First-principles data

rhombohedral WSiC₂ (R3m, rhombohedral) / DFT (r2SCAN) / density of states within about 0.2 eV of the Fermi level 0.391 states/eV per atom / mean Fermi velocity 3.486 10⁵ m/s
CuFeBr2I2 (P1) / r2SCAN+rVV10 / largest spin moment on one atom 3.727 μB
orthorhombic RuCo₂NiRh₂Al₆ (Pmm2, orthorhombic) / TM / theoretical band gap 0.00 eV
monoclinic MnS₆F₂ (C2/m, monoclinic), -3.6% biaxial strain in the (010) plane / hybrid DFT (HSE06) (remark: doubtful: the k-points may have missed a band edge, or a crossing of bands) / theoretical band gap 2.22 eV
monoclinic FeCoMn₄ (P2₁/m, monoclinic) / hybrid DFT (HSE06) / density of states within about 0.4 eV of the Fermi level 0.363 states/eV per atom / spin polarisation near the Fermi level -39.33 % / largest spin moment on one atom 4.004 μB
orthorhombic Ca₂Pd₂Zn (Immm, orthorhombic), +1.8% shear strain between [010] and [100] / DFT-PBEsol / theoretical band gap 0.00 eV
tetragonal Fe₇Pt₂Co₅ (P4/mmm, tetragonal) / TASK / density of states within about 0.4 eV of the Fermi level 0.436 states/eV per atom / spin polarisation near the Fermi level -46.09 % / largest spin moment on one atom 3.228 μB
Rb2CuBr7 (I4/mmm) / hybrid DFT (HSE06) / mean electron effective mass 0.39 electron masses
tetragonal Mg₂ZnSe₂Te (I4̄m2, tetragonal), +2.25% shear strain between [100] and [001] / RS-DDH (remark: doubtful: differences from other cells or methods may come from unequal k-meshes, smearings or other settings) / theoretical smallest direct gap 2.810 eV
In3GaN3Sb (P3m1), +1% uniaxial strain along [0001] / r2SCAN+rVV10 / mean transverse strain -0.072 %
monoclinic V₃Te₂Se₄ (Cm, monoclinic), +1% uniaxial strain along [010] / optB88-vdW / density of states within about 0.2 eV of the Fermi level 0.562 states/eV per atom
monoclinic CsTlIn₂Cl₄ (P2/m, monoclinic) / HSE12 / theoretical smallest direct gap 3.213 eV
monoclinic InAl₅P₂Bi₄ (Cm, monoclinic) / DFT (r2SCAN) / volume 28.7 Å³ per atom
hexagonal LaB₄C₄ (P6̄m2, hexagonal), +1.2% biaxial strain in the (0001) plane / MS2 / volume 13.2 Å³ per atom
beta-Li₃N (P6₃/mmc, hexagonal), +1.5% shear strain between [11-20] and [1-100] / HSE06+BSE / refractive index at 589 nm with excitons 2.579 [expt.: unstrained Li3N (P6/mmm): refractive index = 2.12 (at 589 nm, only one index listed)]
hexagonal Nb₂SSi (P6₃/mmc, hexagonal) / DFT-PBEsol / formation energy -0.62 eV per atom
rhombohedral Fe₄NiGa₂ (R3̄m, rhombohedral) / PBEsol+DMFT / theoretical band gap 0.00 eV
antiperovskite Sc₃InN, at 4.5 GPa / DFT-PBEsol / volume 16.6 Å³ per atom [expt.: Sc3InN (Pm-3m) at ambient pressure: volume = 17.60 Å³/atom (diffraction)]
Mo7Co6 (R-3m), +1.5% uniaxial strain along [1-100] / DFT-PBEsol / density of states within about 0.4 eV of the Fermi level 1.048 states/eV per atom / energy relative to the unstrained cell 2.773 meV/atom / uniaxial stress, positive in tension 4.697 GPa
monoclinic Sr₂CdPBi (P2₁/m, monoclinic) / MACE-MPA-0 (machine-learned potential) / formation energy -0.79 eV per atom
tetragonal Nb₃Ru₄Cu (I4/mmm, tetragonal) / DFT-PBEsol / volume 14.7 Å³ per atom
orthorhombic BaSr₂RhO₅ (Immm, orthorhombic) / DFT (r2SCAN) (remark: doubtful: the average over energy may be far from the value at the Fermi level itself, and can even change the other way) / density of states within about 0.2 eV of the Fermi level 0.422 states/eV per atom
tetragonal GdVO₄ (I4₁/amd, tetragonal) / HSE06+BSE (remark: doubtful) / binding energy of the lowest direct exciton 1.335 eV / refractive index at 589 nm with excitons 2.146
monoclinic FeCo₃B₄ (Pm, monoclinic) / DFT (LDA) / net magnetic moment 0.10 μB per atom